First-principles data

At the r2SCAN+D4 level, InGa4PAs4 (R3m) ((0001)-plane biaxial strain: +1.5%) shows a cell volume per atom of 23.6 Å^3/atom. According to PBEsol, Hf2NiAu (P4mm) has a cell volume per atom of 17.2 Å^3/atom. At the HSE06 level, SrCa2P2 (P-3m1) shows a cell volume per atom of 28.7 Å^3/atom. At the r2SCAN level, AgInAt4 (I-4) shows a cell volume per atom of 46.2 Å^3/atom. According to r2SCAN, GaInNAs (Pmn2_1) has a cell volume per atom of 18.7 Å^3/atom. According to r2SCAN+D3(BJ)-ATM, Rb2HOCl (P2_1/m) has a cell volume per atom of 23.7 Å^3/atom. At the PBEsol level, wurtzite GeC (P6_3mc) shows a cell volume per atom of 11.9 Å^3/atom. At the PBEsol level, CaLu2SbN (P4/mmm) shows a cell volume per atom of 20.3 Å^3/atom. According to AM05, Ti2GeSi (Amm2) has a cell volume per atom of 16.8 Å^3/atom. According to PBEsol, Cu2O3 (Fdd2) has a cell volume per atom of 9.7 Å^3/atom. At the WC level, Pb3SnS2Te2 (P3m1) (at a pressure of 6 GPa) shows a cell volume per atom of 25.9 Å^3/atom. At the PBEsol level, Sr2Ge3Al5 (P-4m2) shows a cell volume per atom of 21.9 Å^3/atom. At the PET-MAD-S 1.6 (machine-learned potential) level, chalcopyrite ZnSiAs2 (I-42d) (at a pressure of 6 GPa) shows a cell volume per atom of 20.0 Å^3/atom. According to optB88-vdW, Sr2SeI2 (P-3m1) has a cell volume per atom of 39.2 Å^3/atom. At the PBEsol level, Ta10AgAu (C2/m) shows a cell volume per atom of 17.4 Å^3/atom. At the PET-OMat-S (machine-learned potential) level, Rb2K2CdP2 (R-3m) shows a cell volume per atom of 39.2 Å^3/atom. At the r2SCAN level, Cd4SSe2Te (R3m) shows a cell volume per atom of 29.4 Å^3/atom. At the OFR2 level, Sr2CuAl (R3m) shows a cell volume per atom of 33.4 Å^3/atom. At the MS2 level, AuInSb2 (P4/mmm) shows a cell volume per atom of 24.0 Å^3/atom. According to PBEsol, Ta2V3Cr (R-3m) has a cell volume per atom of 14.3 Å^3/atom. At the HSE12s level, Ba3SrZn2P2Sb2 (Pm) shows a cell volume per atom of 33.4 Å^3/atom. Experiment gives CdSnF6 (R-3) a volume of 15.06 Å³/atom (diffraction). At the LAK level, CdSnF6 (Fm-3m) shows a cell volume per atom of 18.6 Å^3/atom. At the HSE06 level, V6SnGe (Pm-3) shows a cell volume per atom of 14.0 Å^3/atom. At the PBEsol level, ScGaAl2N4 (Cmmm) (at a pressure of 8 GPa) shows a cell volume per atom of 9.1 Å^3/atom. According to HSE06, Zn2SnSiAs4 (I-42m) has a cell volume per atom of 23.4 Å^3/atom. According to r2SCAN, Na2SnGeCl6 (R3) (-0.5% uniaxial strain along [1-100]) has a cell volume per atom of 30.2 Å^3/atom. At the MACE-MPA-0+D3(BJ) (machine-learned potential) level, BaSrZnSeO6 (F-43m) shows a cell volume per atom of 12.5 Å^3/atom. According to PBEsol, CuSn4 (Ccce) has a cell volume per atom of 23.3 Å^3/atom. At the TPSS level, SrAlO3 (Pm-3m) shows a cell volume per atom of 11.1 Å^3/atom. According to r2SCAN+D3(BJ), NbOIBr2 (C2) has a cell volume per atom of 28.3 Å^3/atom. According to vdW-DF3-opt2, Ba2MgInAl6 (C222) has a cell volume per atom of 24.9 Å^3/atom. According to PET-OMat-S (machine-learned potential), In5PAs2Sb2 (Imm2) has a cell volume per atom of 31.6 Å^3/atom.